{"compound": "molybdenum mononitride", "space_group": "P6₃/mmc", "method": "LDA", "mean density of states in a window of roughly ±0.2 eV centred on E_F [states/eV per atom]": 0.394}
{"compound": "MgZn4Se2Te3", "space_group": "R3m", "system": "+1% uniaxial strain along [11-20]", "method": "MACE-MPA-0 (machine-learned potential)", "V/N [Å3/atom]": 28.4}
{"compound": "Mg2ZnHgSe4", "space_group": "Cm", "system": "+2% uniaxial strain along [100], other dimensions held", "method": "MACE-MPA-0 (machine-learned potential)", "strain energy [meV/atom]": 2.700, "longitudinal stress in uniaxial tension (+) or compression (−) [GPa]": 1.571}
{"compound": "ZnZr3C2", "space_group": "P63/mmc", "method": "PET-OMat-S (machine-learned potential)", "V/N [Å3/atom]": 15.8}
{"compound": "HfMnIrSn", "space_group": "F-43m", "method": "MVS", "remark": "doubtful", "m_e* [m₀]": 0.18}
{"compound": "CrB-type niobium monoboride", "experiment": "volume 11.39 Å³/atom (diffraction)", "method": "PBEsol", "V/N [Å3/atom]": 11.2}
{"compound": "ZrTiCoSi₂", "space_group": "I4̄m2", "method": "PBEsol", "elastic modulus C13 [GPa]": 121.3, "elastic modulus C33 [GPa]": 256.5, "elastic modulus C44 [GPa]": 50.65, "highest spin moment of any atom [μB]": 0.581, "ν_VRH": 0.352, "polycrystalline longitudinal sound velocity [km/s]": 6.318}
{"compound": "Ti₃MoSi₄", "space_group": "Pm", "system": "-3% biaxial strain in the (001) plane", "method": "OFR2", "mean density of states in a window of roughly ±0.2 eV centred on E_F [states/eV per atom]": 0.565}
{"compound": "Ta₂MoSe₄Te₂", "space_group": "P6̄m2", "method": "HSEsol", "computed band gap [eV]": 0.00}
{"compound": "CoRh₃Cu₄Al₈", "space_group": "Imm2", "system": "-0.75% biaxial strain in the (001) plane", "method": "PBEsol", "computed band gap [eV]": 0.00}
{"compound": "La2Mo2C3", "space_group": "C2/m", "method": "r2SCAN", "average distance from the La site to its 5 nearest neighbors [angstrom]": 2.711}
{"compound": "Ni₅Si", "space_group": "P6̄2m", "method": "MACE-MPA-0 (machine-learned potential)", "G_VRH [GPa]": 60.81, "aggregate Young's modulus Y (VRH) [GPa]": 165.3, "elastic modulus C11 [GPa]": 279.3, "elastic modulus C12 [GPa]": 169.4, "elastic modulus C13 [GPa]": 128.8, "elastic modulus C33 [GPa]": 352.1}
{"compound": "La₂Zn₁₇", "space_group": "R3̄m", "experiment": "a = 9.132, c = 13.334 Å (diffraction)", "method": "PBEsol", "lattice parameter along the a axis [angstrom]": 8.966, "lattice constant c [angstrom]": 13.08, "theoretical density [g/cm3]": 7.600, "average nearest-neighbour interatomic distance [angstrom]": 2.623}
{"compound": "Y₂ScCu₉", "space_group": "R3̄m", "method": "SevenNet-0 (machine-learned potential)", "G_VRH [GPa]": 24.67, "aggregate Young's modulus Y (VRH) [GPa]": 68.50, "elastic modulus C11 [GPa]": 134.1, "elastic modulus C12 [GPa]": 87.39, "elastic modulus C13 [GPa]": 80.12, "elastic modulus C33 [GPa]": 155.2}
{"compound": "Na₂SrSe₂", "space_group": "P3̄m1", "system": "+2% biaxial strain in the (11-20) plane", "method": "MACE-MPA-0+D3(BJ) (machine-learned potential)", "strain energy [meV/atom]": 4.309, "mean in-plane stress (negative in compression) [GPa]": 1.242}
{"compound": "Zr₂Zn₃Al₃", "space_group": "Pmmm", "system": "+0.75% biaxial strain in the (100) plane", "method": "r2SCAN", "mean density of states in a window of roughly ±0.2 eV centred on E_F [states/eV per atom]": 0.283, "strain energy [meV/atom]": 1.247, "mean in-plane stress (negative in compression) [GPa]": 1.700}
{"compound": "ordered Si₀.₅Ge₀.₁₂₅Sn₀.₃₇₅", "space_group": "P3m1", "system": "+1.6% biaxial strain in the (0001) plane", "method": "r2SCAN", "lattice parameter along the a axis [angstrom]": 4.233, "lattice constant c [angstrom]": 13.59, "theoretical density [g/cm3]": 4.263, "average nearest-neighbour interatomic distance [angstrom]": 2.527, "shortest Ge–neighbor distance in the first coordination shell [angstrom]": 2.545, "maximum distance from Ge to its first-shell neighbors [angstrom]": 2.678}
{"compound": "Y₂MnRu₂", "space_group": "Immm", "method": "MACE-MPA-0 (machine-learned potential)", "G_VRH [GPa]": 36.13, "aggregate Young's modulus Y (VRH) [GPa]": 96.60, "ν_VRH": 0.337, "polycrystalline longitudinal sound velocity [km/s]": 4.532, "polycrystalline transverse sound velocity [km/s]": 2.249, "Debye characteristic temperature from elastic data [K]": 275.9}
{"compound": "Cd3Mg2Te5", "space_group": "R3m", "system": "+1.6% biaxial strain in the (0001) plane", "method": "LAK", "hole effective mass m_h* harmonically averaged over directions [m₀]": 0.340}
{"compound": "magnesium orthogermanate", "space_group": "C2/m", "experiment": "Mg2GeO4 (olivine structure, Pnma): longitudinal speed of sound 7.4 km/s (polycrystal, bulk density 3.97 g/cm3); Mg2GeO4 (spinel, Fd-3m): shear modulus 110 GPa (single crystal, 298 K)", "method": "PBEsol", "G_VRH [GPa]": 69.55, "aggregate Young's modulus Y (VRH) [GPa]": 180.4, "optical transition energy (median) [eV]": 9.984, "ν_VRH": 0.297, "polycrystalline longitudinal sound velocity [km/s]": 7.378}
{"compound": "Ti₃Si₅C₈", "space_group": "P3m1", "method": "r2SCAN+rVV10", "formation energy [eV atom⁻¹]": 0.46}
{"compound": "VNiSi3", "space_group": "P2/m", "method": "PBEsol", "V/N [Å3/atom]": 13.7}
{"compound": "TaMo₆", "space_group": "Fmmm", "method": "r2SCAN", "remark": "doubtful", "energy per atom referenced to the I4/mmm structure [meV/atom]": 36.83}
{"compound": "ordered HfS₁.₅Se₀.₅", "system": "two-dimensional (2D) nanosheet", "method": "PBEsol", "m_e* [m₀]": 0.36}